DFT results

When the N(S) defect in Sc4ZnS2 in P21/m (1/8 substitution) is calculated with DFT-r2SCAN, the density of states within about 0.4 eV of the Fermi level is 0.577 states/eV per atom.
We ran DFT-PBEsol on a neutral Mn-on-V antisite in TaVMn2Ir2Al2 in P-4m2 (32-atom cell, from the pure elements) and found that its formation energy is 0.7 eV.
When HgMgZn2Te4 in Pm is calculated with WC, the mean electron effective mass is 0.07 m_e.
We ran DFT-r2SCAN on Mo substituting for Ru in SrRuIrSi2 in I-4m2 (1 in 5) and found that its lattice constant a is 4.207 Å, its lattice constant c is 10.30 Å, its mean distance from the doped site to its 4 nearest neighbours is 2.437 Å and its change in volume per atom is 0.773 %.
We ran DFT-PBEsol on the Be(Ga) defect in Ga2S2Te in I41md (1/16 substitution) (remark: doubtful: the moment doesn't fit the electron count, so bands are partly filled on this k-mesh) and found that its net spin moment of the cell is 0.500 μB and its largest spin moment on one atom is 0.147 μB.
We ran DFT-r2SCAN on C15 TaV2 and found that its lattice constant a is 7.108 Å. In experiments on it, a = 7.16 Å (diffraction).
We ran DFT-HSE06 on the Sb(Al) defect (site 1 of 2) in D022 TaAl3 in I4/mmm (1/27 substitution) and found that its density of states within about 0.4 eV of the Fermi level is 0.198 states/eV per atom.
We ran WC on La6BiSb3Te2 in P-1 and found that its density of states within about 0.4 eV of the Fermi level is 0.392 states/eV per atom.
We ran vdW-DF3-opt1 on a (100)-oriented surface of La3Si2C2 in I4/mmm (5.7 Å thin film) and found that its surface energy is 1.5 J/m2.
We ran PBEsol0 on Hg6Zn3TeS5Se3 in Cm (two solute atoms far from each other) and found that its calculated widest gap near the Fermi level is 1.175 eV and its calculated gap between filled and empty levels is 1.175 eV.
When a (001)-oriented surface of BaMg2Au in Cmcm (12.6 Å thin film) is calculated with DFT-PBEsol, the density of states within about 0.2 eV of the Fermi level is 0.571 states/eV per atom.
We ran DFT-PBEsol on Y7Pd2S2 in Imm2 and found that its lowest optical phonon at the zone centre (negative if imaginary) is 61.16 cm⁻¹.